{"formula": "Nb2Se3", "sg": "P21/m", "case": "+2.4% biaxial strain in the (100) plane", "observed": "unstrained Nb2Se3 (P21/m): volume 20.02 Å³/atom (diffraction)", "xc": "GFN1-xTB (tight binding)", "volume [Å³ per atom]": 18.7}
{"formula": "Mo2NiCuAl6", "sg": "#38", "xc": "r²SCAN", "volume [Å³ per atom]": 14.0}
{"formula": "Ti2PdRh5", "sg": "#139", "xc": "r²SCAN", "volume [Å³ per atom]": 14.1}
{"formula": "A15 Mo3Pt", "observed": "volume 15.50 Å³/atom (diffraction)", "xc": "HISS", "volume [Å³ per atom]": 15.1}